DFT results

Formula	Symmetry	Case	Theory	Remark	Highest zone-center phonon [cm⁻¹]	experimental value
SiO2	I-42d	+3% uniaxial strain along [110]	r²SCAN	without LO-TO splitting	1142	unstrained SiO2 (P42/mnm): highest zone-centre phonon = 966.2 cm⁻¹ (Raman)
Cd4 Hg2 S1 Te5	P3m1	-	Stillinger-Weber (force field)	without LO-TO splitting	309	-
ordered CdS₀.₂Se₀.₆Te₀.₂	R3m	pressurized to 4 GPa	PBEsol	without LO-TO splitting	297	-
Ta₂N (ditantalum nitride)	P3̄1m	-	PET-MAD-S 1.6 (machine-learned potential)	without LO-TO splitting	574	-
Ca2 Cl6 In1 K1	R3	-	r²SCAN	without LO-TO splitting	257	-
AlB₂ (aluminum diboride)	P6/mmm	uniaxial strain ∥ [0001]: -0.5%	HISS	without LO-TO splitting	1042	unstrained AlB2 (hexagonal AlB2-type, P6/mmm): highest zone-centre phonon = 980 cm⁻¹ (Raman scattering)
ordered In₀.₂Ga₀.₆Al₀.₂Sb	Imm2	-	PET-OMat-S (machine-learned potential)	without LO-TO splitting	317	-
zinc-blende ZnS	F-43m	+0.8% biaxial strain in the (110) plane	PBEsol	without LO-TO splitting	275	unstrained ZnS (F-43m): highest zone-centre phonon = 278 cm⁻¹ (at 16 K, by Raman scattering)
SrCO₃ (strontium carbonate)	R3m	uniaxial strain ∥ [11̄00]: +2%	MACE-MPA-0 (machine-learned potential)	without LO-TO splitting	1391	unstrained SrCO3 (Pnma): highest zone-centre phonon = 1546 cm⁻¹ (298 K, Raman spectroscopy)
orthorhombic lanthanum tantalate	-	-2.4% (010) biaxial strain	r²SCAN	without LO-TO splitting	842	unstrained LaTaO4 (P21/c): highest zone-centre phonon = 832 cm⁻¹ (polycrystal, 97.5% dense, infrared reflectivity fit)
Ca1 Ni2 P2	I4/mmm	-	PET-OMat-S (machine-learned potential)	without LO-TO splitting	346	-
HfSi2	P6222	on the lattice of VSi2	HSE06	without LO-TO splitting	502	-
CdI2-type silicon disulfide	-	+3% (0001) biaxial strain	rVV10	without LO-TO splitting	510	unstrained SiS2 (bulk chain structure of edge-sharing tetrahedra, Ibam): highest zone-centre phonon = 630 cm⁻¹ (Raman)
Ba2 Cu1 N1 Pt1	P4/mmm	-	PBEsol	without LO-TO splitting	827	-
ordered In₀.₇₅Al₀.₂₅Sb₀.₂₅P₀.₇₅	Pmm2	at the lattice parameters of In₃AlAsP₃	PBEsol	without LO-TO splitting	428	-
Bi2 O4 Sr1	C2/m	under uniaxial strain of +2% in the [001] direction, other dimensions fixed	r2SCAN+D3(BJ)	without LO-TO splitting	679	-
As1 O2 Y2	I4/mmm	-	r²SCAN	without LO-TO splitting	570	-
I6 Na2 Pb1 Sr1	R3	-	PBEsol	without LO-TO splitting	141	-
ordered In₀.₄Ga₀.₆P₀.₈Sb₀.₂	R3m	-	PBEsol	without LO-TO splitting	360	-
Hf1 N1 Ti1	P3m1	-	PET-OMat-S (machine-learned potential)	without LO-TO splitting	509	-
C1 Ga1 Zr2	R3m	-	HSE06	without LO-TO splitting	593	-
C1 Si2 Sr1 W2	P4/mmm	-	PBEsol	without LO-TO splitting	644	-
CdTa₂O₆ (cadmium metatantalate)	Imm2	-	r²SCAN	without LO-TO splitting	940	-
N2 Sc1 Y1	Cmmm	-	PBEsol	without LO-TO splitting	545	-